Compound, Space group, Case, Functional, Remark, Average volume per atom [Å^3/atom], experiment
trigonal CdSiNSb, P3m1, -, PBE+D3(BJ), -, 21, -
Sn3Se4Te2, C2/m, at 1.5 GPa, PBE, -, 28, -
trigonal NbWCN, P3m1, -, PBEsol, -, 11, -
HfNb2TiSi8, Cm, -, SevenNet-0 (machine-learned potential), -, 15, -
rhombohedral Ga4Al3P3As4, R3m, -, PET-MAD-S 1.6 (machine-learned potential), -, 22, -
tetragonal KLaSn2O6, P4/mmm, -, SevenNet-0+D3(BJ) (machine-learned potential), -, 14, -
monoclinic Hg4S3Se, Pm, -, PET-OMat-S (machine-learned potential), -, 28, -
GeBiSbTe4, R3m, +1% biaxial strain in the (0001) plane, PBEsol, -, 30, -
hexagonal BiSbTe4, P-6m2, -, rev-vdW-DF2, -, 34, -
orthorhombic GeSi2O6, C222, +2% uniaxial strain along [001], PBEsol, -, 15, -
Sc4GaN5, R-3m, -, PBE, -, 11, -
monoclinic InAl3NAs3, Cm, +1% biaxial strain in the (001) plane, GFN1-xTB (tight binding), -, 20, -
rhombohedral Fe2PBr, R-3m, -, PBEsol, -, 15, -
CoPtCu, P3m1, +3% biaxial strain in the (0001) plane, PET-OMat-S (machine-learned potential), -, 14, -
hexagonal BN, P63/mmc, -, LDA, -, 9, volume = 9.04 Å³/atom (diffraction)
cubic MnAl, Pm-3m, -, LDA, -, 12, -
CoAu2Ag, Pmm2, +1% biaxial strain in the (001) plane, PBE, -, 17, -
Fe2CoNi, P2/m, -1% uniaxial strain along [010], PBEsol, -, 11, -
orthorhombic HfZrO4, Cmmm, -, LDA, -, 12, -
BaCaFe2O6, P4/mmm, -, SevenNet-l3i5 (machine-learned potential), -, 12, -
cubic SnSrHfTiO6, F-43m, -, MACE-MPA-0 (machine-learned potential), -, 13, -
trigonal TaMoS2Se2, P3m1, -, rev-vdW-DF2, -, 20, -
Cs2BaSi4, Ima2, -, PET-OMat-S (machine-learned potential), -, 36, -
hexagonal CsCdBr3, -, -, PBE+D3(BJ), -, 35, "CsCdBr3 (P63mc): volume = 34.87 Å³/atom (293 K, diffraction)"
monoclinic Bi2SeTe2, Cm, -, GFN1-xTB (tight binding), -, 26, -
L21 Co2MnGa, -, -, r2SCAN, -, 11, -
monoclinic TiMoNb3Ru5, Pm, +3% uniaxial strain along [100], PBE, -, 16, -
monoclinic TaNbO5, P2/m, +1.5% biaxial strain in the (001) plane, MACE-MPA-0 (machine-learned potential), doubtful: it relaxed to a cell whose proportions differ from the given one's by over 8%, 18, -
cubic MgO, Fm-3m, +3% biaxial strain in the (001) plane, rigid-ion Morse (force field), -, 10, "unstrained MgO (Fm-3m): volume = 9.34 Å³/atom (296 K, diffraction)"
zinc blende GaP, -, -, AM05, -, 20, volume = 20.24 Å³/atom (diffraction)
delafossite ScCuO2, R-3m, -, r2SCAN+D3(BJ), -, 13, volume = 12.75 Å³/atom (diffraction)
monoclinic Pt3Cd3Sn2, Pm, -2% biaxial strain in the (001) plane, MACE-MPA-0 (machine-learned potential), -, 20, -